According to optB88-vdW, HfSiC2 [P3m1] has a hole mass (harmonic mean over directions) of 0.823 m_e.
At the r²SCAN level, Cs2Ag2TiSe4 [P42/mcm] shows a hole mass (harmonic mean over directions) of 0.521 m_e.
At the PBE level, ZnSiO3 [C2/m] (+2% uniaxial strain along [010]) (remark: doubtful) shows a hole mass (harmonic mean over directions) of 1.918 m_e.
At the PBE level, Pb2GaNbO6 [P4/mmm] shows a hole mass (harmonic mean over directions) of 0.473 m_e.
At the PBE+U level, Ta3VS10 [Amm2] (remark: doubtful) shows a hole mass (harmonic mean over directions) of 0.738 m_e.
At the r²SCAN level, Ba3AsPO8 [R3m] (uniaxial [0001] strain of +1.5%) shows a hole mass (harmonic mean over directions) of 2.785 m_e, an energy relative to the unstrained cell of 1.122 meV/atom and a uniaxial stress, positive in tension of 1.761 GPa.
At the PBE level, WMoSSe3 [P3m1] (+4.5% shear, axes [1-100] and [11-20]) shows a hole mass (harmonic mean over directions) of 0.911 m_e.
According to RPBE, CuSbTeSe [R3m] (remark: doubtful: the gap is so narrow that the bands may be inverted) has a hole mass (harmonic mean over directions) of 0.178 m_e.
At the SCAN level, AlB3N4 [P-4m2] (-1.5% (110) biaxial strain) shows a hole mass (harmonic mean over directions) of 0.803 m_e, an energy relative to the unstrained cell of 6.964 meV/atom and a mean in-plane stress, positive in tension of -10.87 GPa.
According to r²SCAN, LaYSc2O6 [Cm] (under uniaxial strain of +2.25% in the [100] direction, other dimensions fixed) has a hole mass (harmonic mean over directions) of 2.422 m_e, an energy relative to the unstrained cell of 3.595 meV/atom and a uniaxial stress, positive in tension of 4.109 GPa.
At the LDA level, HgInGaTe4 [I-4] (+0.75% biaxial strain in the (001) plane) shows a hole mass (harmonic mean over directions) of 0.134 m_e.
At the AM05 level, Sn3Ge2SiN8 [Pm] (remark: doubtful) shows a hole mass (harmonic mean over directions) of 3.545 m_e.
At the LAK level, HfSnSi2O8 [P3] (at 4 GPa) shows a hole mass (harmonic mean over directions) of 2.636 m_e.
According to LDA, a sheet of In2TeSe has a hole mass (harmonic mean over directions) of 0.204 m_e and a mean in-plane Young's modulus of the sheet of 48.06 N/m.
According to r²SCAN, HfZr2SiO8 [Amm2] (on the lattice of HfZr2GeO8) has a hole mass (harmonic mean over directions) of 3.065 m_e.
At the PBE level, SrPbTi2O6 [P4mm] shows a hole mass (harmonic mean over directions) of 0.527 m_e, a shear modulus (Hill average) of 43.05 GPa, a Young's modulus (Hill average) of 107.9 GPa, an elastic constant C11 of 271.9 GPa and an elastic constant C12 of 71.34 GPa.
At the PBEsol level, gamma-TaNO shows a hole mass (harmonic mean over directions) of 1.080 m_e.
According to PBE, Na2H2SbCl [Pm] (at 4 gigapascals) (remark: doubtful) has a hole mass (harmonic mean over directions) of 0.772 m_e.
At the PBEsol level, MnTaNbO6 [P42nm] (remark: doubtful) shows a hole mass (harmonic mean over directions) of 1.315 m_e.
According to r²SCAN+D3(BJ), In8TeSSe6 [Cm] (+1.6% biaxial strain in the (100) plane, other dimensions held) has a hole mass (harmonic mean over directions) of 0.209 m_e.
At the PBE level, wurtzite ZnSe [P63mc] (+3% (0001) biaxial strain) shows a hole mass (harmonic mean over directions) of 0.204 m_e, an energy relative to the unstrained cell of 13.72 meV/atom and a mean in-plane stress, positive in tension of 3.131 GPa. As measured, unstrained ZnSe (zincblende, F-43m) has a hole mass of 0.6 m_e.
According to r²SCAN, Ge3ZrSn2O9 [Cmmm] (remark: doubtful) has a hole mass (harmonic mean over directions) of 0.637 m_e.
At the r²SCAN level, Cu2O [Pn-3m] (+2.4% (110) biaxial strain) shows a hole mass (harmonic mean over directions) of 0.429 m_e, an energy relative to the unstrained cell of 2.098 meV/atom and a mean in-plane stress, positive in tension of 1.081 GPa. When unstrained Cu2O (cuprite, Pn-3m) is measured, the hole mass is 0.7 m_e (single crystal, 1.2 K, magneto-absorption up to 32 T with exciton level fit).
At the r²SCAN level, Na3WN3 [Cc] (+0.5% (010) biaxial strain) (remark: doubtful) shows a hole mass (harmonic mean over directions) of 3.112 m_e.
According to r²SCAN, Mg2TiSiO6 [R3] has a hole mass (harmonic mean over directions) of 1.625 m_e.
According to PBEsol, GaAlN2 [P3m1] (+1% biaxial strain in the (0001) plane) has a hole mass (harmonic mean over directions) of 0.538 m_e.
According to PBEsol, a 2D sheet of SnLaSbTe4 has a hole mass (harmonic mean over directions) of 0.281 m_e.
At the PBEsol level, YGaSc2Al2N6 [C2] shows a hole mass (harmonic mean over directions) of 0.644 m_e.
According to PBE, MgZn2O3 [Cm] (-2% (001) biaxial strain) has a hole mass (harmonic mean over directions) of 0.714 m_e, an energy relative to the unstrained cell of 6.757 meV/atom and a mean in-plane stress, positive in tension of -4.337 GPa.
According to PBE+rVV10L, Al4Se3S [P3m1] has a hole mass (harmonic mean over directions) of 0.451 m_e.
According to r²SCAN, Ge2Si3 [C2/m] (-1% (001) biaxial strain) has a hole mass (harmonic mean over directions) of 0.178 m_e, an energy relative to the unstrained cell of 2.706 meV/atom and a mean in-plane stress, positive in tension of -1.962 GPa.
According to PW91, BeCd3S2Se2 [P3m1] (+1% biaxial strain in the (11-20) plane) has a hole mass (harmonic mean over directions) of 0.354 m_e.